Calculated properties

As measured, RbCuZrS3 (Cmcm) has a band gap of 1.44 eV (diffuse reflectance). When orthorhombic RbCuZrS3 in Cmcm is calculated with hybrid DFT (HSE06), the theoretical E_gap is 1.54 eV.
Measurements on YPt3 (Pm-3m) find a = 4.075 Å (ordered Cu3Au type). When AuCu3-type YPt3 is calculated with DFT-LDA, the cell parameter a is 4.033 angstrom.
Measurements on EuF3 (Pnma) find a = 6.623, b = 7.018, c = 4.396 Å (293 K, X-ray diffraction, on the paper's own axes). We ran r²SCAN0 on orthorhombic europium(III) fluoride and found that its cell parameter a is 6.618 angstrom, its lattice parameter b is 6.989 angstrom and its c-axis lattice parameter is 4.354 angstrom.
When hexagonal SrIn2As2 in P63/mmc is calculated with DFT (r2SCAN), the elastic stiffness c33 is 99.6 GPa and the elastic stiffness c44 is 30.8 GPa.
Experiment gives MgF2 (P42/mnm) a = 4.621, c = 3.053 Å. When sellaite (magnesium fluoride) is calculated with OFR2, the cell parameter a is 4.606 angstrom and the c-axis lattice parameter is 3.039 angstrom.
In the lab, Ba2TiO4 (P21/c) shows a formation enthalpy of -2243 kJ/mol (298 K). When monoclinic barium orthotitanate is calculated with MACE-MPA-0 (a learned potential that was trained on PBE), at its own relaxed structure and not DFT's, the E_form is -2.95 eV atom⁻¹.
When Co3Al2Si3O12 garnet is calculated with DFT (r2SCAN), the atomization energy per atom is 5.98 eV atom⁻¹.
Measurements on Sc2Al (P63/mmc) find a = 4.888, c = 6.166 Å (Ni2In type, powder, X-ray diffraction). When hexagonal Sc2Al in P63/mmc is calculated with r²SCAN0, the cell parameter a is 4.892 angstrom and the c-axis lattice parameter is 6.160 angstrom.